DFT results

yttrium oxide (Pbcn, #60) was studied in LAK (remark: doubtful), where its reciprocal of the direction-averaged inverse hole effective mass equals 2.001 mₑ.
Within SevenNet-0 (machine-learned potential), NiRu2 (P-3m1, #164) is found to have a G_Hill of 35.27 GPa, an E_VRH of 101.7 GPa, an elastic constant C11 of 436.0 GPa, an elastic constant C12 of 372.3 GPa, an elastic constant C13 of 179.4 GPa and an elastic constant C33 of 364.2 GPa.
Within vdW-DF-C09, TiSnS4 (P3m1, #156) ([11-20] axis strained uniaxially by -0.75%) is found to have a reciprocal of the direction-averaged inverse hole effective mass of 0.224 mₑ.
SnGeTi4O12 (C2, #5) was studied in LAK (remark: doubtful), where its reciprocal of the direction-averaged inverse hole effective mass equals 3.106 mₑ.
TiNbO4 (P-4m2) (at 1.5 GPa) was studied in DFT (PBEsol), where its density of states within about 0.2 eV of the Fermi energy equals 0.705 states/eV per atom, its degree of spin polarisation around EF equals 84.25 % and its maximum site-projected spin moment equals 0.352 Bohr magnetons.
Within DFT (PBEsol), CuIn2GeO6 (P-6m2, #187) (under biaxial strain of -1.2% in the (0001) plane) is found to have a density of states within about 0.2 eV of the Fermi energy of 0.132 states/eV per atom, a degree of spin polarisation around EF of 1.10 %, a maximum site-projected spin moment of 0.596 Bohr magnetons, an E(ε) − E(0) of 2.496 meV per atom and an average in-plane stress (tensile positive) of -2.750 GPa.
Measurements on ScIn3 (Pm-3m) find a volume of 22.18 Å³/atom (diffraction). AuCu3-type ScIn3 (Pm-3m) was studied in DFT (PBEsol), where its atomic volume equals 22.1 Å^3/atom.
Sr2TiSnO6 (Amm2, #38) was studied in MACE-MPA-0 (machine-learned potential), where its E_form equals -2.81 eV atom⁻¹.
Within DFT (PBEsol), SrBiO2I (Cmcm, #63) is found to have a bulk modulus of 41 GPa.
Within WC, gray antimony (Sb) ([11-20] axis strained uniaxially by +0.5%) (remark: doubtful) is found to have a density of states within about 0.2 eV of the Fermi energy of 0.084 states/eV per atom.
Within HSE06@PBE, Ca2AuN (Fm-3m) (at 7.5 GPa) is found to have a computed direct band gap of 1.367 eV.
Within rSCAN, SrCaTi2O6 (P4/mmm) is found to have a CBM effective mass of 0.60 mₑ.
Within DFT (PBE), AuCo4GaS8 (F-43m, #216) (under an applied pressure of 4 GPa) is found to have an a of 9.585 Å, a D_calc of 5.725 g/cm3 and a ⟨dNN⟩ of 2.250 Å.
Within PBE+D3, Ga3Al2P2Sb3 (Cm, #8) (fixed Ga3Al2As2Sb3 cell) (remark: doubtful: the gap is so narrow that the bands may be crossed or inverted) is found to have a computed direct band gap of 0.122 eV.
Within PET-MAD-S 1.6 (machine-learned potential), silicon (C2/m, #12) is found to have a softest optical mode frequency at q = 0 (negative if unstable) of 124.4 cm-1.
Within PET-OMat-S (machine-learned potential), Co6ZrVGe5 (P-6m2, #187) is found to have a G_Hill of 86.56 GPa, an E_VRH of 223.2 GPa, an elastic constant C11 of 285.2 GPa, an elastic constant C12 of 110.1 GPa, an elastic constant C13 of 103.3 GPa and an elastic constant C33 of 398.9 GPa.
In the lab, AuTe2Cl (Cmcm) at ambient pressure shows a volume of 26.16 Å³/atom (diffraction). Within PET-OMAD-S (machine-learned potential), AuTe2Cl (Cmcm) (at 1.5 GPa) is found to have an atomic volume of 25.1 Å^3/atom.
Within r2SCAN meta-GGA, CoIrNi2Si8 (R-3m, #166) ([0001] axis strained uniaxially by -1%) is found to have a density of states within about 0.4 eV of the Fermi energy of 0.181 states/eV per atom.
MnFe2Pt2Ni7 (Pmmm) (+2% uniaxial strain along [001], other dimensions held) was studied in DFT (PBE), where its density of states within about 0.4 eV of the Fermi energy equals 0.881 states/eV per atom, its degree of spin polarisation around EF equals -38.17 %, its maximum site-projected spin moment equals 3.558 Bohr magnetons, its E(ε) − E(0) equals 3.981 meV per atom and its applied uniaxial stress (σ > 0 for tension) equals 5.118 GPa.
GaIn3O6 (Cm, #8) (under biaxial strain of +2.4% in the (001) plane) was studied in DFT (PBE), where its atomic volume equals 13.7 Å^3/atom.
When unstrained SrF2 (fluorite, Fm-3m) is measured, the highest zone-centre phonon is 383 cm⁻¹ (300 K). cubic strontium fluoride (Fm-3m, #225) ((110) plane strained biaxially by +2%, remaining dimensions unchanged) was studied in DFT-LDA (remark: without LO-TO splitting), where its maximum zone-center phonon frequency (no LO-TO splitting) equals 288 cm-1.
Cs3LuCl3Br3 (R3m, #160) (under an applied pressure of 1 GPa) was studied in DFT (PBE), where its CBM effective mass equals 0.40 mₑ.
Cu3AsSe4 (I-42m) (+1.5% uniaxial strain along [100]) was studied in DFT (PBE), where its density of states within about 0.2 eV of the Fermi energy equals 0.392 states/eV per atom, its E(ε) − E(0) equals 0.662 meV per atom and its applied uniaxial stress (σ > 0 for tension) equals 0.639 GPa.
In2SeS (P3m1, #156) was studied in HSE06@PBE, where its computed direct band gap equals 1.262 eV.